Simulation summary

Within PET-OMat-S (machine-learned potential), Sn at the Ga position in GaMn2Ta (#123) (1 of 8 replaced) is found to have a substitution energy E_sub of 0.86 eV. Within mBEEF, Ni5PdSe8 (#216) (remark: doubtful: it includes the strain energy of another functional's geometry) is found to have a ΔEf of -0.27 eV/atom. Within WC, Co3Fe2(0001) surface (#166) (4.0 Å thin film) is found to have a mean density of states in a window of roughly ±0.2 eV centred on EF of 1.068 states/eV per atom, a spin polarization ratio near the Fermi energy of -75.60 % and a maximum site-projected spin moment of 2.650 μB. A neutral vacancy on the Ba sublattice (4-fold site) in Sn2BaO3 (#5) (relative to the pure elements, supercell of 36 atoms) was studied in DFT (LDA) (remark: doubtful: it includes the strain energy of another functional's geometry), where its formation energy E_f equals 7.49 eV. Within r2SCAN+SOC, AlHfC2 (#123) is found to have a ΔEf of -0.18 eV/atom. A neutral vacancy on the O sublattice (site 2 of 3) in ScBaAsO5 (#15) (32-atom host supercell) was studied in r2SCAN+D3(BJ)-ATM, where its calculated largest energy gap near the Fermi level equals 3.782 eV and its calculated energy of the lowest unoccupied state relative to the highest occupied state equals 3.782 eV. Within DFT-HSE06, Zn3AuCa(110) surface (#63) (10.2 Å thin film) (remark: doubtful: it includes the strain energy of another functional's geometry) is found to have a surface energy per unit area of 0.73 J m-2. As measured, HgS (F-43m) has a volume of 25.05 Å³/atom (diffraction). mercuric sulfide (#59) was studied in PET-OMat-S (machine-learned potential), where its average volume per atom equals 29.7 Å3/atom. ZnNiIrTa (#119) was studied in DFT-r2SCAN, where its mean density of states in a window of roughly ±0.2 eV centred on EF equals 0.301 states/eV per atom and its average Fermi velocity equals 2.349 10⁵ m/s. Within MS-PBEl, Au substituting for Cu in BaCu2Al3 (Cmcm) (1 in 8) is found to have a mean density of states in a window of roughly ±0.4 eV centred on EF of 0.272 states/eV per atom. Within DFT-r2SCAN, Ga2GeO5 (#63) is found to have an average volume per atom of 10.7 Å3/atom. IrRuLaP2(100) surface (#129) (8.4 Å thin film) was studied in DFT-r2SCAN, where its vacuum work function equals 3.82 eV.